Co4(C2O4)(PO4)2·2H2O (P21/c): theory against experiment

### Volume
| source | value | notes |
|---|---|---|
| r²SCAN+U+rVV10 | 9.85 Å³/atom | calculated |
| experiment | 10.10 Å³/atom | 293 K, diffraction |